Calculated properties

## KVW<sub>3</sub>O<sub>12</sub> in P1, No. 1
DFT-r2SCAN results
ρ<sub>calc</sub>: 5.21 g cm⁻³
energy relative to the most stable decomposition products: 19 meV/atom
cohesive energy E<sub>c</sub>: 6.10 eV per atom

## CaNi2Ge2 in I4/mmm
DFT-r2SCAN results
width of the energy window where the principal components of Re ε differ in sign: 0.00 eV
chroma √(a*² + b*²): 6
lightness index L*: 68
CIELAB red–green component: 5
lowest plasma energy ħω_p over all polarisations: 5.30 eV
localised surface plasmon Q factor (−ε<sub>1</sub>/ε<sub>2</sub>) for 633 nm light: 0.20

## Hg2Br in C2/m
r²SCAN+D4 results
ρ<sub>calc</sub>: 8.12 g cm⁻³

## HfCo<sub>2</sub>Si<sub>2</sub> in I4/mmm, No. 139
phonons alone in PBEsol, at 300 K results
300 K mean free path of conduction electrons: 10.4 nm

## ScRhTe in F-43m, No. 216
optB86b-vdW results
formation enthalpy: -1.07 eV per atom

## NaLuTi<sub>2</sub>O<sub>6</sub> in R3, No. 146
DFT-HSE06 results
electronic contribution to the dielectric constant: 4.13
min. optical phonon freq. (Γ point): 151 cm^-1
frequency of the highest optical mode at the Γ point (LO–TO splitting included): 809 cm^-1

## ferroelectric LiTaO3 in R3c
DFT-r2SCAN results
formation enthalpy: -2.95 eV per atom
experimental value: formation enthalpy -1416 kJ/mol (rhombohedral, powder, 298 K, oxide melt solution calorimetry with thermochemical cycle)

## γ-TeO2 in P212121
DD-r²SCANH with spin-orbit coupling results
theoretical energy gap: 4.88 eV
experimental value: TeO2 (α, P41212): optical gap 3.75 eV

## Nb<sub>2</sub>Se in P4/nmm, No. 129
anisotropic Eliashberg theory in r²SCAN results
anisotropic Migdal–Eliashberg critical temperature T<sub>c</sub> calculated with r²SCAN: 7.5 K

## NaPb<sub>3</sub> in Pm-3m, No. 221
PET-OMAD results
(∂P/∂T)_V at 300 K (MLIP): 3.14 MPa/K

## WH<sub>2</sub> in P6<sub>3</sub>mc, No. 186
DFT-r2SCAN results
highest Γ-point phonon frequency without LO–TO splitting: 1628 cm^-1
minimum optical vibrational frequency: 137 cm^-1
ν(H) for oscillation in unison with its own images: 1232 cm^-1

## cubic BaPbO<sub>3</sub>
DFT-r2SCAN results
net spin moment: 0.00 Bohr magnetons per atom

## Zr<sub>4</sub>CoP in P4/mcc, No. 124
r²SCAN+rVV10 results
ρ<sub>calc</sub>: 6.84 g cm⁻³
energy relative to the most stable decomposition products: 116 meV/atom
cohesive energy E<sub>c</sub>: 6.04 eV per atom
electronic density of states at the Fermi level N(E<sub>F</sub>): 0.88 per eV per atom

## TlScOF<sub>2</sub> in P4/mmm, No. 123
DFT-PBEsol results
V/N: 14.5 Å³ per atom

## CaRh2P2 in I4/mmm
phonons alone in r²SCAN, at 300 K results
mean free path of conduction electrons at 300 K with the r2SCAN meta-GGA: 5.1 nm

## CsNaHg<sub>2</sub>P<sub>2</sub> in Ibam, No. 72
DFT-r2SCAN results
theoretical smallest direct gap: 1.28 eV